Simulation summary

Calculations on Cr₆AgGe₄ (R3̄m) with PBE yield a highest spin magnetic moment among all atomic sites of 0.000 μB.

Calculations on LaAlO3 (I4/mcm) with PBEsol yield a static k value of 26.8. As measured, LaAlO3 (phase not stated) has a static permittivity of 23.4 (substrate, microwave).

With PBEsol, we obtain for MgZnAsF (P6̄m2) a ΔEf of -1.23 eV/atom.

With PET-MAD-S 1.6 (machine-learned potential), we obtain for Ba3SrNb2O9 (P-3m1) (+4.5% shear strain between [1-100] and [11-20]) a strain energy of 6.349 meV atom⁻¹ and a shear stress τ of 2.879 GPa.

Calculations on Al₂Se₃ (P3̄m1) (+2.4% uniaxial deformation along [11̄00]) with PBE+D3(BJ) yield a theoretical minimum direct band gap of 1.011 eV. When unstrained Al2Se3 (defect wurtzite, P63mc) is measured, the band gap is 3.1 eV (300 K).

Calculations on GaN (R3̄m) with PBE yield an atomic volume of 12.5 A^3/atom. In the lab, GaN (P63mc) shows a volume of 11.52 Å³/atom (diffraction).

With PET-MAD-S 1.6 (machine-learned potential), we obtain for β-TaNO an atomic volume of 10.7 A^3/atom. When TaNO (P21/c) is measured, the volume is 10.76 Å³/atom (diffraction).

With PET-OMat-S (machine-learned potential), we obtain for InGaNSb (Pm) an atomic volume of 23.2 A^3/atom.